| formula | space group | theory | volume [Å³ per atom] | experimental value |
|---|---|---|---|---|
| diamond-cubic Ge | Fd-3m | MS1 | 23 | volume 22.64 Å³/atom (298 K, diffraction) |
| MgAgAl | Imma | r2SCAN meta-GGA | 18 | - |
| CsTlIn2Br4 | P2/m | GGA-PBEsol | 37 | - |
| Au6Cu | P4/mmm | HISS+SOC | 18 | - |
| In₃NaSb₂Te₂ | P4̄m2, No. 115 | SevenNet-0 (machine-learned potential) | 38 | - |
| AlLaAg2 | R-3m | GGA-PBEsol | 22 | - |
| Mn₂MgO₈ | P3̄m1, No. 164 | optB86b-vdW+U | 13 | - |
| ordered WS₁.₅Te₀.₅ | Imm2, No. 44 | r²SCAN+rVV10 | 20 | - |
| ordered Sc₀.₆₂₅Al₀.₃₇₅N | Immm, No. 71 | r2SCAN meta-GGA | 10 | - |
| CrAs₂ | C2/m, No. 12 | rev-vdW-DF2 | 16 | - |
| BaCa2S3 | Immm | SevenNet-l3i5 (machine-learned potential) | 28 | - |
| Ag₂NiY₃ | C2/m, No. 12 | MACE-MPA-0 (machine-learned potential) | 23 | - |
| Ru₂MoTi₃ | P4/mmm, No. 123 | HSE06 hybrid DFT | 15 | - |
| ZrSc₂N | Immm, No. 71 | SG4 | 18 | - |
| NbCo₂Si₂ | Fmmm, No. 69 | PET-OMat-S (machine-learned potential) | 13 | - |
| Pb₃Si₅ | Pmm2, No. 25 | HSE06 hybrid DFT | 27 | - |